| compound | space group | method | remark | result | experiment |
|---|---|---|---|---|---|
| Heusler Pd2MnAl | Fm-3m | r2SCAN | the magnetic order is undecided | largest atomic moment 4.07 μB; magnetisation 0.88 T; size of the spin polarisation at Fermi level 19 %; lead of parallel spins over the best other order 1 meV per magnetic atom | Pd2MnAl (phase not stated): ordered moment 4.4 μB (for Mn, disordered, neutron diffraction) |
| Sr2CoO3 | P4_2/mcm | r2SCAN | the magnetic order is undecided | largest atomic moment 0.86 μB; magnetisation 0.00 T; lead of parallel spins over the best other order -1 meV per magnetic atom | - |
| CsFeF4 | P4/mmm | r2SCAN+U | - | largest atomic moment 4.03 μB; magnetisation 0.00 T; lead of parallel spins over the best other order -107 meV per magnetic atom | - |
| LaMnSbO | P4/nmm | PBE | - | largest atomic moment 3.61 μB; magnetisation 0.00 T; lead of parallel spins over the best other order -357 meV per magnetic atom | ordered moment 3.45 μB (for Mn, 1.5 K, neutron powder diffraction) |
| LaMnFeO6 | P312 | r2SCAN | - | largest atomic moment 2.42 μB; magnetisation 0.00 T; lead of parallel spins over the best other order -97 meV per magnetic atom | - |
| rock-salt manganous oxide | - | PBE+U | - | largest atomic moment 4.27 μB; magnetisation 0.00 T; lead of parallel spins over the best other order -64 meV per magnetic atom | ordered moment 4.55 μB (rhombohedrally distorted rocksalt, antiferromagnetic, for Mn, 7.7 K, neutron powder diffraction) |
| tetragonal lithium manganese dioxide | - | r2SCAN+U | - | largest atomic moment 3.30 μB; magnetisation 0.00 T; lead of parallel spins over the best other order -57 meV per magnetic atom | LiMnO2 (Pmmn): ordered moment 3.69 μB (for Mn, at 11 K, by neutron diffraction, on a powder) |
| SrTcO3 | Pnma | r2SCAN | - | largest atomic moment 1.50 μB; magnetisation 0.00 T; lead of parallel spins over the best other order -349 meV per magnetic atom | ordered moment 2.13 μB (orthorhombic perovskite, for Tc, 4 K) |
| tetragonal SrCuO2 | - | r2SCAN | - | largest atomic moment 0.46 μB; magnetisation 0.00 T; size of the spin polarisation at Fermi level 0.0 %; lead of parallel spins over the best other order -29 meV per magnetic atom | - |
| Mn4Ir2TlTe2 | I4/mmm | r2SCAN | - | largest atomic moment 3.90 μB; magnetisation 0.00 T; size of the spin polarisation at Fermi level 0.0 %; lead of parallel spins over the best other order -249.4 meV per magnetic atom | - |
| Ba3Fe2O5F2 | I4/mmm | r2SCAN | - | largest atomic moment 3.56 μB; magnetisation 0.00 T; lead of parallel spins over the best other order -362.9 meV per magnetic atom | - |
| KMnCl3 | Pm-3m | r2SCAN+U | - | largest atomic moment 4.45 μB; magnetisation 0.00 T; lead of parallel spins over the best other order -44 meV per magnetic atom | KMnCl3 (α, Pnma): ordered moment 4.6 μB (for Mn) |
| Mn5Ni8Cu3Ga4 | I4mm | PBE | - | largest atomic moment 3.42 μB; magnetisation 0.96 T; size of the spin polarisation at Fermi level 1 %; lead of parallel spins over the best other order 8 meV per magnetic atom | - |
| barium monoferrite | P6_322 | r2SCAN | - | largest atomic moment 3.44 μB; magnetisation 0.00 T; lead of parallel spins over the best other order -498 meV per magnetic atom | BaFe2O4 (gamma, stuffed tridymite, orthorhombic Cmc2_1, Cmc21): ordered moment 3.74 μB (for Fe, 300 K, neutron powder diffraction) |
| Mn2VAl | Fm-3m | r2SCAN | - | largest atomic moment 3.29 μB; magnetisation 0.88 T; size of the spin polarisation at Fermi level 12 % | ordered moment 1.5 μB (L21, for Mn, 298 K, neutron powder diffraction), saturation moment per atom 0.5 μB (L2_1 Heusler) |
| Zn2Co3Se5 | I-4m2 | r2SCAN | - | largest atomic moment 2.30 μB; magnetisation 0.00 T; lead of parallel spins over the best other order -158.6 meV per magnetic atom | - |